How well do first-principles methods describe NaO (P-62m)?

### Formation energy
| source | value | notes |
|---|---|---|
| a learned potential, on a structure that the potential relaxed and DFT didn't, by a learned potential, on a structure that it relaxed and DFT didn't | -1.286 eV/atom | calculated |
| experiment | -510.9 kJ/mol for Na2O2, or -1.324 eV/atom | formation enthalpy, 298 K |
| experiment | -505 kJ/mol for Na2O2, or -1.31 eV/atom | formation enthalpy, 298 K |
| experiment | -504.6 kJ/mol for Na2O2, or -1.307 eV/atom | formation enthalpy, 298 K |

### Volume
| source | value | notes |
|---|---|---|
| a learned potential, on a structure that the potential relaxed and DFT didn't, by a learned potential, on a structure that it relaxed and DFT didn't | 12.12 Å³/atom | calculated |
| experiment | 12.48 Å³/atom | diffraction |
| experiment | 12.40 Å³/atom | diffraction |